Crystal	Symmetry	System	Functional	Remark	Result	expt.
potassium tetrafluoropalladate(II)	P4/mmm, no. 123	neutral V_F, 28 atoms per supercell	DFT (r2SCAN)	-	computed largest eigenvalue gap in the neighborhood of the Fermi level 1.442 eV; computed energy gap between occupied and unoccupied states 1.297 eV	-
PdTl₂F₆	P-3m1, no. 164	-	DFT (PBEsol)	-	ΔH_f -1.60 eV per atom	-
ordered In₀.₅Ga₀.₅Sb(110) surface	Pmc2₁, no. 26	11.6 Å thick layer	DFT (r2SCAN)	doubtful: the k-mesh, or the interpolation on it, may be too coarse	surface formation energy 0.43 J/m²	-
Cu₂TiTe₃	P2₁/m, no. 11	-	HSE12s	doubtful	computed band gap 0.40 eV	-
Sc₁₀As₃Se₃	P-62m, no. 189	neutral As_Sc (5-fold site), 32-site supercell, all Δμ = 0 relative to the elemental phases	hybrid DFT (HSE06)	doubtful: it includes the strain energy of another functional's geometry	formation energy E_f -0.19 eV	-
Nb₂Co₃Al(10-10) surface	P6₃/mmc, no. 194	8.4 Å thick layer	DFT (PBEsol)	-	surface formation energy 3.04 J/m²	-
MgRhCo₂C	Pmmm, no. 47	-	DFT (r2SCAN)	-	lattice parameter a 3.805 angstrom; b 3.807 angstrom; c-axis length 4.017 angstrom	-
ordered Ba₀.₅Sr₁.₅Zn	P4mm, no. 99	Zr_Sr (13-fold site), substituted fraction x = 1/12	PET-OMat-S (machine-learned potential)	-	substitution energy 1.41 eV	-
Ti3MoCo2	P4/mmm	-	MACE-MPA-0 (machine-learned potential)	-	average volume per atom 14.1 Å³ per atom	-
Ca₂AsI(11-20) surface	R-3m, no. 166	6.5 Å thick layer	r2SCAN+rVV10	-	surface formation energy 0.89 J/m²	-
ZrV₃C₄(11-20) surface	R-3m, no. 166	6.0 Å thick layer	PET-MAD-S 1.6 (machine-learned potential)	-	surface formation energy 3.08 J/m²	-
Rh5Ge3	-	(100) film, about 14 Å thick, with Au for the outermost Rh	r2SCAN-L	-	computed band gap 0.00 eV	-
CaMg₃Zn(010) surface	P2₁/m, no. 11	4.3 Å thick layer	MACE-MPA-0 (machine-learned potential)	-	surface formation energy 0.69 J/m²	-
Y₆CSe₅	C2/m, no. 12	-	DFT (PBEsol)	-	ΔH_f -1.69 eV per atom	-
Mg₄PtPdGe₂(11-20) surface	P-6m2, no. 187	6.6 Å thick layer	r2SCAN+SOC	doubtful: it includes the strain energy of another functional's geometry	surface formation energy 1.00 J/m²	-
PdAu₂(11-20) surface	R-3m, no. 166	7.1 Å thick layer	PBEsol+DMFT	-	maximum long-time d-shell magnetic moment in the paramagnetic phase 0.064 Bohr magnetons; largest unscreened (instantaneous) d-shell local moment 0.629 Bohr magnetons; quasiparticle mass enhancement 1.047	-
CaMgP₂Se₆	-	neutral V_Se in a sheet, 30 atoms per supercell	HISS	-	computed largest eigenvalue gap in the neighborhood of the Fermi level 3.502 eV; computed energy gap between occupied and unoccupied states 3.502 eV	-
LaPd4ZnAl2	R-3m	neutral Zn-on-Al antisite, 32-atom cell, from the pure elements	DFT (r2SCAN)	-	formation energy E_f 0.74 eV	-
V2Mo	-	(110) film, about 11 Å thick	hybrid DFT (HSE06)	-	work function φ 4.86 eV	-
SrRuAgP	P4/nmm	neutral Sr vacancy, 32-atom cell, from the pure elements	DFT (PBEsol)	-	formation energy E_f 2.60 eV	-
CrAu₆In	P4/mmm, no. 123	neutral Au_In, 32-site supercell, all Δμ = 0 relative to the elemental phases	PET-OMat-S (machine-learned potential)	not the ground state	formation energy E_f 0.34 eV	-
LaCoBC	P4/nmm, no. 129	-	hybrid DFT (HSE06)	doubtful: it includes the strain energy of another functional's geometry	ΔH_f -0.11 eV per atom	-
BaMgO₂(001) surface	Pnma, no. 62	12.0 Å thick layer	sX-LDA	-	E_vac − E_VBM 5.88 eV	-
MgCrP2O7	C2	neutral O vacancy (site 4 of 4), 33-atom cell	hybrid DFT (HSE06)	-	computed largest eigenvalue gap in the neighborhood of the Fermi level 3.666 eV; computed energy gap between occupied and unoccupied states 3.666 eV; total spin moment per cell 12 Bohr magnetons; largest single-site spin moment (m_max) 3.388 Bohr magnetons	-
RbSb₂	C2/m, no. 12	-	DFT (PBEsol)	-	ΔH_f -0.27 eV per atom	-
CsReCl6	-	(11-20) film, about 14 Å thick (on the ordered crystal's own axes), with Br for the outermost Cl	DFT (r2SCAN)	-	largest single-site spin moment (m_max) 1.434 Bohr magnetons	-
titanium(III) sulfide	R-3, no. 148	-	AM05	-	DOS near E_F (about ±0.4 eV) 0.663 states/eV per atom	-
BaAg₂SnS₂Se₂(100) surface	C2, no. 5	12.3 Å thick layer	DFT (r2SCAN)	-	E_vac − E_VBM 4.99 eV	-
Sc₃Ir₂NiSn₃	P31m, no. 157	neutral Sc_Ir, 27 atoms per supercell	DFT (r2SCAN)	-	DOS near E_F (about ±0.4 eV) 0.376 states/eV per atom	-
Cs₂LiCoC₆N₆	Fm-3m, no. 225	neutral V_Cs, 32 atoms per supercell	TASK	-	total spin moment per cell 1 Bohr magnetons; largest single-site spin moment (m_max) 0.457 Bohr magnetons	-
VCrCl₄I₂	C2/m, no. 12	-	optPBE-vdW	not the ground state	largest single-site spin moment (m_max) 2.863 Bohr magnetons	-
calcium zinc oxysulfide(11-20) surface	P6₃mc, no. 186	5.6 Å thick layer	HSEsol	-	computed direct band gap 3.739 eV	CaZnOS (P63mc): optical gap 4.5 eV (the peak of the host exciton's band, not its onset, at 10 K, by luminescence excitation spectroscopy, on a powder)